DFT results

rVV10 gives C44H34N2O6 (space group P-1) a length of lattice vector a of 4.572 Å, a lattice parameter b of 12.80 Å, a c-axis lattice parameter of 13.77 Å, a volumetric mass density of 1.469 g/cm^3 and an avg. NN distance rNN of 1.178 Å. When it is measured, a = 4.746, b = 12.72, c = 13.562 Å (single crystal, 150 K, single-crystal X-ray diffraction, on the paper's own axes).
HSE06 predicts that TiNb2Mo (space group Immm, no. 71) has a calculated band gap of 0.00 eV.
PBEsol gives B4N2AsSb (space group P-4m2) a calculated band gap of 0.00 eV.
BEEF-vdW gives Ti3Co4 (space group I4/mmm, no. 139) (remark: without LO-TO splitting) a highest phonon wavenumber at q = 0 (without LO–TO splitting) of 280 cm⁻¹.
vdW-DF-C09 predicts that NbMn8Ni3 (space group P3m1, no. 156) has a calculated band gap of 0.00 eV.
r2SCAN predicts that Ca2Au4GaGe3 (space group P-4m2, no. 115) (+0.5% [001] uniaxial strain) has a volume per atom of 20.4 Å^3/atom.
MACE-MPA-0 (machine-learned potential) predicts that CaScAu2Ge2 (space group P-3m1, no. 164) has a lowest Γ-point phonon frequency excluding acoustic modes (imaginary reported as negative) of 29.93 cm⁻¹.
r2SCAN gives Pb3SnS4 (space group Pm-3m) a formation energy of -0.61 eV atom⁻¹.
PBEsol gives W2MoGe2Si4 (space group Fmm2) (+3% shear strain between [001] and [100]) a mean density of states in a window of roughly ±0.2 eV centred on EF of 0.132 states/eV per atom, a strain energy of 5.433 meV per atom and a shear stress τ of 4.150 GPa.
r2SCAN gives Cs2VF2I4 (space group I4/mmm) a volume per atom of 40.7 Å^3/atom.
HSE06 gives Gd2AgZn (space group P4/mmm, no. 123) (-1% biaxial strain parallel to (001)) a magnetization M of 3.83 μB/atom.
SCAN+rVV10 predicts that ordered InP0.5As0.5 (space group P3m1, no. 156) (remark: doubtful: it includes the strain energy of another functional's geometry) has an energy relative to the P-3m1 ordering with 12% unlike pairs of -1.975 meV per atom.
PBEsol gives WCo6 (space group I4/mmm, no. 139) a volume per atom of 11.1 Å^3/atom.
r2SCAN predicts that NiIrGe2 (space group P2_1/m, no. 11) has an average distance from the Ir site to its 6 nearest neighbors of 2.519 Å.
r2SCAN gives Cu2HgSiSTe3 (space group Cm, no. 8) (remark: doubtful: the gap is so narrow that the bands may be inverted) an electron effective mass m* of 0.16 m_0.
TPSSh predicts that C6F8O4 (space group P-1, no. 2) (at a pressure of 3 GPa) has a calculated lowest direct band-gap energy E_dir of 4.126 eV.